DFT results

Crystal, Space group, Functional, Result
BiAg3F6, "P2_1/c, #14", r²SCAN+rVV10, E_form -1.70 eV per atom
ZnMg4O5, "I4/m, #87", "a hybrid's calculation of manganese's light (HSE06 ΔSCF on r²SCAN+U's structure, scaled to measurement)", photon energy of Mn(II) emission 1.65 eV